Cs3LaLu2S6 in #12 by HSE06 → computed band gap 3.09 eV
YAuPb, (110)-oriented film, ~10 Å thick, outermost Au replaced by Cd by optB86b-vdW → computed band gap 0.00 eV
ZrTeSe, nanosheet by LDA → computed band gap 0.00 eV
HfZrGe4Si2O16 in #12 by PBE → computed band gap 1.84 eV
ZrAsBr in #156, nanosheet, 3L by LDA → computed band gap 0.42 eV
MgSnO3 in C2/m by HSE06@PBE → computed band gap 3.59 eV; vs measured: MgSnO3 (phase not stated): optical gap = 3.38 eV (film, direct allowed, spray-deposited from 1:1 Mg:Sn solution, annealed at 500 C, Tauc plot)
rocksalt PbSe (110) surface, 13.2 Å thin film by rSCAN → computed band gap 1.19 eV; vs measured: bulk PbSe (Fm-3m): band gap = 0.28 eV (300 K)
Ge2N2O (010) surface in #36, 11.6 Å thin film by GLLB-SC → computed band gap 3.49 eV
arsenolamprite (As), nanosheet, 3L by optB88-vdW → computed band gap 0.40 eV; vs measured: bulk As (orthorhombic, Cmce): band gap = 0.3 eV (approximate, electrical gap, conductivity vs temperature)
Mg3Se2S (010) surface in #36, 7.2 Å thin film by HSE06@PBE → computed band gap 3.84 eV
w-InN (10-10) surface, 6.2 Å thin film by rSCAN → computed band gap 0.78 eV; vs measured: bulk InN (P63mc): band gap = 0.7 eV (photoluminescence)
AlGa2PAs2 in #1 by HSE06@PBE → computed band gap 2.04 eV
SnGeSi4 in #2 by r2SCAN → computed band gap 0.65 eV
SnSiO4 in C2 by HSE06@PBE → computed band gap 4.32 eV
wurtzite InP in #186 by r2SCAN → computed band gap 1.22 eV; vs measured: InP (P63mc): band gap = 1.42 eV (nanostructure, 300 K, photoluminescence)
PbSi9 in #160 by PBE → computed band gap 0.00 eV